compound, space group, system, functional, result, expt.
tetragonal SiGe2N4, "I-42d, #122", -, HSEsol, calculated band gap 4.07 eV, -
(100) monoclinic Fe2Ni surface, "C2/m, #12", film thickness 6.1 Å, DFT-PBE, work function φ 4.61 eV, -
hexagonal Y6FeCu3, "P-6, #174", -, DFT-PBEsol, net magnetization 0.04 μ_B/atom, -
zinc-blende ZnS, F-43m, "(110) surface, 11.4 Å film", DFT-PBEsol, valence band maximum below the vacuum level 6.04 eV, "ionisation energy = 7.5 eV ((110) face, photoemission)"